Crystal; Symmetry; System; observed; Functional; Formation energy from the elements [eV per atom]
Ti4CN; Imma; -; -; r2SCAN meta-GGA; -1.1
L12 AlCu₃; -; -; AlCu3 (phase not stated): formation enthalpy = -16.8 kcal/mol (298 K); r2SCAN meta-GGA; -0.2
V2FeB2; P4/mbm; -; -; r2SCAN meta-GGA; -0.7
cubic ordered W₀.₅Mo₀.₅; Fd-3m, #227; -; -; MS2; 0.0
orthorhombic NdGaO₃ (neodymium gallate); Pnma, #62; -; -; r2SCAN meta-GGA; -2.9
trigonal TaSeS; P3m1, #156; -; -; optB88-vdW; -1.0
Nb4GaSnC2; P-6m2; -; -; r2SCAN meta-GGA; -0.5
monoclinic Sc₆SbS₅; C2/m, #12; -; -; r²SCAN+rVV10; -1.9
Sc4Co3Ru; P4/mmm; -; -; r2SCAN meta-GGA; -0.4
tetragonal PdRuSc₂; P4/mmm, #123; -; -; r2SCAN meta-GGA; -0.8
AgZnGaSe3; C2221; -; -; r2SCAN meta-GGA; -0.6
Ba5ScO6; C2/m; -; -; r2SCAN meta-GGA; -2.8
monoclinic InCdAg₃; P2₁/m, #11; -; -; r2SCAN meta-GGA; -0.1
Na24Er7SbBr48; P-1; -; -; r²SCAN+rVV10; -1.8
hexagonal Sc₂(SeO₃)₃ (scandium selenite); P6₃/m, #176; -; Sc2(SeO3)3 (amorphous): formation enthalpy = -2.0471 eV/atom (298 K, solution calorimetry); r2SCAN meta-GGA; -1.9
tetragonal MoW₆Ta₃; P4/mmm, #123; -; -; r2SCAN meta-GGA; -0.1
low-temperature Al₁₁Mn₄; -; -; formation enthalpy = -318.1 kJ/mol; r2SCAN meta-GGA; -0.2
Ca3UO6; R-3; -; Ca3UO6 (phase not stated): formation enthalpy = -3305.4 kJ/mol, or -3.4258 eV/atom (298.15 K, solution calorimetry); HSE06 hybrid DFT; -3.3
rhombohedral OsTi₁₁B₂₄; R-3m, #166; -; -; r2SCAN meta-GGA; -1.0
tetragonal Zr₂BiO₂; I4/mmm, #139; -; -; r2SCAN meta-GGA; -2.4
In2Ga3P3Te3; Cm; -; -; HSE06 hybrid DFT; -0.4
MnP-type platinum monogermanide; -; -; formation enthalpy = -0.4705 eV/atom (direct synthesis calorimetry); DFT (PBEsol); -0.5
monoclinic ordered MnFe₂Ge₀.₇₅Si₀.₂₅; C2/m, #12; -; -; r2SCAN meta-GGA; 0.0
cubic Al₁₂Zr₁₂C₄S; F-43m, #216; no spin; -; r2SCAN meta-GGA; -0.7
A15 Mo3Al; Pm-3n; -; -; r2SCAN meta-GGA; -0.3
tetragonal Al₅Co₂Ta; I4/mmm, #139; -; -; r2SCAN meta-GGA; -0.4
Ag3Sb; Pmmn; -; formation enthalpy = 1.13 kJ/mol (powder, EMF of galvanic cells); r2SCAN meta-GGA; 0.0
Ag2InAlSeS3; P1; -; -; r2SCAN meta-GGA; -0.7
monoclinic Fe₁₅CrP₆₄; C2, #5; -; -; r2SCAN meta-GGA; -0.3
Na5V2N5; C2/m; -; -; revTPSS; -0.5
Hg13Cd2; R-3m; -; -; r²SCAN+rVV10; 0.0
NbMo2Ga2; P4/mbm; -; -; r²SCAN+rVV10; -0.2